Computed values

Co2Ni [P-3m1], (0001) surface, 12.0 Å film by DFT (PBEsol) → specific surface energy 2.72 J/m²
GeSi7 [R3], As substituting for Ge, 1 in 4 by DFT (PBE) → energy of substitution 0.12 eV
RuLaBa2O6 [R-3] by MACE-MPA-0 (machine-learned potential) → V/N 16.1 A^3/atom [experimental value: RuLaBa2O6 (P-1): volume 15.59 Å³/atom (diffraction)]
alpha-cristobalite silica [P4_32_12] by HSE06@PBE → calculated E_g 7.33 eV [experimental value: SiO2 (phase not stated): band gap 9.0 eV (300 K)]
HgZnSSe [R3m], (11-20) surface, slab thickness = 8.1 Å by MACE-MPA-0+D3(BJ) (machine-learned potential) → specific surface energy 0.44 J/m²
CdZnSe2 [R3m] by Stillinger-Weber (force field) → V/N 25.1 A^3/atom
InRbS2 [I-42d] by MACE-MPA-0 (machine-learned potential) → V/N 31.7 A^3/atom [experimental value: InRbS2 (C2/c): volume 29.33 Å³/atom (diffraction)]
zirconia (ZrO2) [Pca2_1], neutral missing O atom (3-fold site), supercell of 24 atoms, under oxygen-rich conditions by MACE-MPA-0+D3(BJ) (machine-learned potential) → defect formation energy 6.10 eV
ordered Sn0.25Si0.25Ge0.5 [R3m], (11-20) surface, H-terminated 6.3 Å slab by DFT (PBE) → E_surf with the bulk solid and H2 molecules as reference states 0.246 J/m²
Zn2AsBr [R3m], (11-20) surface, slab thickness = 4.1 Å by PBEsol+D3(BJ) → specific surface energy 0.48 J/m²
Ge2SbGaTeSe4 [P3m1] by r2SCAN meta-GGA (remark: doubtful: it includes the strain energy of another functional's geometry) → mixing enthalpy with respect to P3m1 Ge2SbGaTe5 and P3m1 Ge2SbGaSe5 14.86 meV/atom
GaAl2Li3O6 [C2/m], (0 1 0) surface, slab thickness = 4.3 Å by DFT (PBE) → calculated min. direct gap 2.459 eV
SnHf2SiO8 [I-4m2], Bi on the Sn site, 1 in every 4 substituted by DFT-LDA → energy of substitution 3.25 eV
rock salt lead selenide, neutral native Pb interstitial, supercell of 32 atoms, under lead-rich conditions by optB86b-vdW (remark: doubtful: it includes the strain energy of another functional's geometry) → defect formation energy 2.55 eV
ordered Ge0.375Sn0.375Si0.25 [Cm] by DFT (PBE) → VRH shear modulus G 35.25 GPa, aggregate Young's modulus Y (VRH) 85.96 GPa, ω_max(Γ) of the simulation cell 350.9 cm^-1, mixing enthalpy with respect to Cm Ge3Si5 and Cm Ge3Sn5 75.50 meV/atom
LiBa3N [P63/mmc] by DFT-LDA → DOS near E_F (about ±0.4 eV) 0.836 states/eV per atom
P-gold(I) bromide, atomically thin sheet, layer count 2 by PBE+D3(BJ) → electron affinity (EA) 3.62 eV
MoTiSi2 [P-6m2], (0 1 0) surface, slab thickness = 8.8 Å by DFT-LDA → DOS near E_F (about ±0.2 eV) 0.830 states/eV per atom
SnTiS4 [Imma], Zr on the Sn site, 1 in every 6 substituted by DFT (PBEsol) → energy of substitution -3.94 eV
niobium phosphide (NbP) [I4_1md], (1 1 0) surface, slab thickness = 3.5 Å by DFT (PBE) → WF 4.28 eV
SnPb4Se4Te [R3m], (11-20) surface, slab thickness = 4.3 Å by HSE06 hybrid DFT → electron affinity (EA) 3.14 eV
α-tantalum hemicarbide by DFT-LDA (remark: doubtful: it includes the strain energy of another functional's geometry) → formation enthalpy -0.63 eV/atom [experimental value: formation enthalpy -200 kJ/mol, or -0.692 eV per atom (give or take 0.033, derived from data at 1,740 to 1,900 K, at 298 K, from equilibrium pressures of CO)]
iron aluminate spinel, Bi on the Fe site, 1 in every 4 substituted by vdW-DF-C09 (remark: doubtful) → DOS near E_F (about ±0.4 eV) 0.355 states/eV per atom, spin polarisation near the Fermi level -40.07 %
AlGaInAs3 [Imm2] by DFT (PBEsol) (remark: doubtful: it includes the strain energy of another functional's geometry) → formation enthalpy -0.29 eV/atom
TaHfC2 [R-3m], (10-10) surface, slab thickness = 4.6 Å by DFT (PBEsol) → DOS near E_F (about ±0.2 eV) 0.566 states/eV per atom
FeB-type HfSi [Pnma] by r2SCAN meta-GGA → DOS near E_F (about ±0.2 eV) 0.209 states/eV per atom
ZnCd4S3Se2 [Imm2], (1 0 0) surface, slab thickness = 8.2 Å by Stillinger-Weber (force field) → specific surface energy 0.87 J/m²
Mo4S5SeTe2 [Cm], atomically thin sheet, layer number N = 1 by MACE-MPA-0+D3(BJ) (machine-learned potential) → cleavage energy E_cl 0.51 J/m²
Hg2OI [C2/c], sheet, 1 layer by PBE+D3(BJ) (remark: doubtful: the cell's symmetry or starting geometry may have kept it from a lower structure) → cleavage energy E_cl 0.40 J/m²
2H-gallium antimonide, (10-10) surface, slab thickness = 11.2 Å by DFT (PBEsol) → ionization energy 4.48 eV [experimental value: GaSb (F-43m): ionisation energy 4.76 eV]
AlGaAsP [Cm] by r2SCAN meta-GGA → formation enthalpy -0.59 eV/atom
LuYCl6 [C2], atomically thin sheet, layer number N = 1 by HSE06@PBE → ionization energy 9.33 eV